Task: estimate the DFT-PBEsol result for Mg/Mo co-doped rocksalt AlN with 37.5% Mg and 12.5% Mo on the cation sites (cell and ions relaxed to zero stress, single Al$_{24}$Mg$_{18}$Mo$_{6}$N$_{48}$ SQS cell) (remark: not checked against measurements).
Answer: lattice constant a 4.199 Å

Task: estimate the DFT (LDA) result for AlN in the flat-layer P6_3/mmc-type hexagonal structure (planarity imposed), with Sr on 8.33% and Sn on 8.33% of cation sites (cell and ions relaxed to zero stress, single Al$_{40}$Sr$_{4}$Sn$_{4}$N$_{48}$ SQS cell) (remark: not checked against measurements).
Answer: lattice constant a 3.382 Å and lattice constant c 4.317 Å

Task: estimate the DFT-PBEsol result for polar orthorhombic (Pca21) Hf0.5Zr0.5O2 with Ge on 6.25% of the cation sites and Ce on 6.25% of the cation sites (stress-free, one quasi-random Hf14Zr14Ge2Ce2O64 cell) (remark: not checked against measurements).
Answer: lattice constant a 5.277 Å, lattice constant b 5.050 Å and lattice constant c 5.068 Å

Q: What does RPBE give for nickel disilicide in Fm-3m, No. 225 (fluorite structure)?
A: The lattice constant a is 5.475 Å.
Experimentally, it has a = 5.406 Å (cubic Fm-3m, diffraction).

Task: estimate the DFT-r2SCAN result for Mg-doped layered hexagonal ZnS (41.7% of cation sites, layers held flat) (cell and ions relaxed to zero stress, single Zn$_{28}$Mg$_{20}$S$_{48}$ SQS cell) (remark: not checked against measurements).
Answer: lattice constant a 4.092 Å and lattice constant c 5.589 Å

Q: What does r²SCAN+rVV10 give for GaN (wurtzite), Zn content 12.5% and Ge content 12.5% of cation sites (cell and ions relaxed to zero stress, single Ga$_{36}$Zn$_{6}$Ge$_{6}$N$_{48}$ SQS cell) (remark: not checked against measurements)?
A: The lattice constant a is 3.180 Å and the lattice constant c is 5.183 Å.

Q: What does r²SCAN+rVV10 give for the 8-formula-unit SrZrO$_{3}$ perovskite supercell with 1 Al substituted for Zr and 1 F for O (most stable configuration found, fully relaxed, P1 symmetry, pseudocubic a ≤ b ≤ c) (remark: not checked against measurements)?
A: The lattice constant a is 4.059 Å, the lattice constant b is 4.063 Å, the lattice constant c is 4.080 Å, the volume per formula unit is 67.29 Å³, the mean bond angle at the anions that join octahedra is 158.2 degrees and the largest deviation of a cell angle from 90° is 0.1 degrees.

Q: What does DFT-PBEsol give for zinc blende GaN with Sr on 16.7% of the cation sites and Ge on 16.7% of the cation sites (stress-free, one quasi-random Ga32Sr8Ge8N48 cell) (remark: not checked against measurements)?
A: The lattice constant a is 4.654 Å.

Q: What does DFT-r2SCAN give for AlN in the wurtzite structure with 25% Mg and 25% Zr cation substitution and with doped and dopant-free cation planes alternating along c (relaxed lattice, Al$_{24}$Mg$_{12}$Zr$_{12}$N$_{48}$ simulation cell) (remark: not checked against measurements)?
A: The lattice constant a is 3.305 Å and the lattice constant c is 5.178 Å.

Task: estimate the DFT-HSE06 result for Zn/W co-substituted Pca2₁ ZrO$_{2}$ (Zn on 6.25% of cation sites, W on 6.25% of cation sites) (cell and ions relaxed to zero stress, single Zr$_{28}$Zn$_{2}$W$_{2}$O$_{64}$ SQS cell) (remark: not checked against measurements).
Answer: lattice constant a 5.297 Å, lattice constant b 5.038 Å and lattice constant c 5.078 Å

Q: What does r²SCAN+rVV10 give for perovskite BaTiO3 with 1 La for Ba and 1 K for Ba in 8 formula units (lowest arrangement found, stress-free, space group Cm, pseudocubic axes a ≤ b ≤ c) (remark: not checked against measurements)?
A: The lattice constant a is 3.975 Å, the lattice constant b is 3.975 Å, the lattice constant c is 3.985 Å, the volume per formula unit is 62.96 Å³, the mean bond angle at the anions that join octahedra is 172.4 degrees and the largest deviation of a cell angle from 90° is 0.1 degrees.

Q: What does DFT-PBEsol give for polar orthorhombic (Pca21) Hf0.5Zr0.5O2 with Ca on 3.12% of the cation sites and Ta on 6.25% of the cation sites (stress-free, one quasi-random Zr15Hf14Ta2CaO64 cell) (remark: not checked against measurements)?
A: The lattice constant a is 5.244 Å, the lattice constant b is 5.032 Å and the lattice constant c is 5.058 Å.

Task: estimate the DFT-PBEsol result for BaZrO$_{3}$ in the perovskite structure with 1 H_i and 1 Zr-site Sc per 8 f.u. (cell relaxed to zero stress, most favorable configuration found, in space group Pm, pseudocubic coordinate system with a ≤ b ≤ c) (remark: not checked against measurements).
Answer: lattice constant a 4.156 Å, lattice constant b 4.184 Å, lattice constant c 4.198 Å, volume per formula unit 72.99 Å³, mean bond angle at the anions that join octahedra 171.3 degrees and largest deviation of a cell angle from 90° 0.5 degrees

Task: estimate the DFT (LDA) result for rutile TiO$_{2}$ with 1 Ti replaced by In and 1 interstitial lithium in a supercell of 16 formula units (lowest-energy configuration in the search, zero-stress geometry, symmetry P1, a ≤ b along the parent rutile axes) (remark: not checked against measurements; the rutile cell can't hold a distortion that may lower it).
Answer: lattice constant a 4.561 Å, lattice constant b 4.630 Å, lattice constant c 2.934 Å, volume per formula unit 30.98 Å³ and largest deviation of a cell angle from 90° 0.1 degrees

Task: estimate the r²SCAN+rVV10 result for the 8-formula-unit BaTiO$_{3}$ perovskite supercell with 2 La substituted for Ba and 2 Sc for Ti (one fully relaxed SQS supercell, Cm symmetry, a$_{pc}$ ≤ b$_{pc}$ ≤ c$_{pc}$) (remark: not checked against measurements).
Answer: lattice constant a 4.011 Å, lattice constant b 4.011 Å, lattice constant c 4.017 Å, volume per formula unit 64.62 Å³, mean bond angle at the anions that join octahedra 171.7 degrees and largest deviation of a cell angle from 90° 0.3 degrees

Q: What does DFT (LDA) give for GaN in the flat-layer P6_3/mmc-type hexagonal structure (planarity imposed), with Mg on 12.5% and W on 4.17% of cation sites (cell and ions relaxed to zero stress, single Ga$_{40}$Mg$_{6}$W$_{2}$N$_{48}$ SQS cell) (remark: not checked against measurements)?
A: The lattice constant a is 3.319 Å and the lattice constant c is 4.609 Å.

Q: What does DFT (LDA) give for AlN in the flat-layer P6_3/mmc-type hexagonal structure (planarity imposed), with Zn on 16.7% and Ti on 16.7% of cation sites (ε$_{xx}$ = ε$_{yy}$ = +1% referred to the wurtzite phase's (0001) plane, one SQS realization, Al$_{32}$Zn$_{8}$Ti$_{8}$N$_{48}$) (remark: not checked against measurements)?
A: The lattice constant a is 3.174 Å and the lattice constant c is 4.403 Å.

Task: estimate the r²SCAN+rVV10 result for Sr$_{4}$Hf$_{3}$O$_{10}$ in the Ruddlesden-Popper structure (P21/c phase under 0% (001) epitaxial strain, Ruddlesden-Popper aristotype axes chosen so that a ≤ b) (remark: not checked against measurements; the Ruddlesden-Popper cell can't hold tilts that may lower it).
Answer: lattice constant a 4.079 Å, lattice constant b 4.079 Å, lattice constant c 28.991 Å, volume per formula unit 241.22 Å³, mean bond angle at the anions that join octahedra 159.0 degrees and largest deviation of a cell angle from 90° 0.2 degrees

Task: estimate the r²SCAN+rVV10 result for zincblende AlN with 2.08% of the cations replaced by Ca and 2.08% of the anions by O (cell and ions relaxed to zero stress, single Al$_{47}$CaN$_{47}$O SQS cell) (remark: not checked against measurements).
Answer: lattice constant a 4.381 Å

Task: estimate the DFT (LDA) result for ZB BeO containing 8.33% magnesium (cation basis) (cell and ions relaxed to zero stress, single Be$_{44}$Mg$_{4}$O$_{48}$ SQS cell) (remark: not checked against measurements).
Answer: lattice constant a 3.825 Å

Task: estimate the DFT-PBEsol result for perovskite BaZrO$_{3}$ with 1 substitutional Ba_Zr and 1 V_O in 8 formula units (most stable configuration found, fully relaxed, P1 symmetry, pseudocubic a ≤ b ≤ c) (remark: not checked against measurements).
Answer: lattice constant a 4.188 Å, lattice constant b 4.220 Å, lattice constant c 4.223 Å, volume per formula unit 74.64 Å³, mean bond angle at the anions that join octahedra 165.4 degrees and largest deviation of a cell angle from 90° 0.3 degrees

Task: estimate the DFT-PBEsol result for Y-doped layered hexagonal AlN (8.33% of cation sites, layers held flat) (ε$_{xx}$ = ε$_{yy}$ = 0% referred to the wurtzite phase's (0001) plane, one SQS realization, Al$_{44}$Y$_{4}$N$_{48}$) (remark: not checked against measurements).
Answer: lattice constant a 3.174 Å and lattice constant c 4.505 Å

Task: estimate the r²SCAN+rVV10 result for the polar Pca2₁ phase of ZrO$_{2}$ with 12.5 cat.% Sc and compensating vacancies on 3.12% of O sites ((001) film, in-plane biaxial strain +2%, a single quasi-random Zr$_{28}$Sc$_{4}$O$_{62}$ configuration) (remark: not checked against measurements; the polar phase is strongly distorted).
Answer: lattice constant a 5.336 Å, lattice constant b 5.165 Å and lattice constant c 5.046 Å

Q: What does DFT-r2SCAN give for polar orthorhombic (Pca21) Hf0.5Zr0.5O2 with La on 3.12% of the cation sites and H on 1.56% of the anion sites (stress-free, one quasi-random Zr16Hf15LaO63H cell) (remark: not checked against measurements)?
A: The lattice constant a is 5.279 Å, the lattice constant b is 5.069 Å and the lattice constant c is 5.097 Å.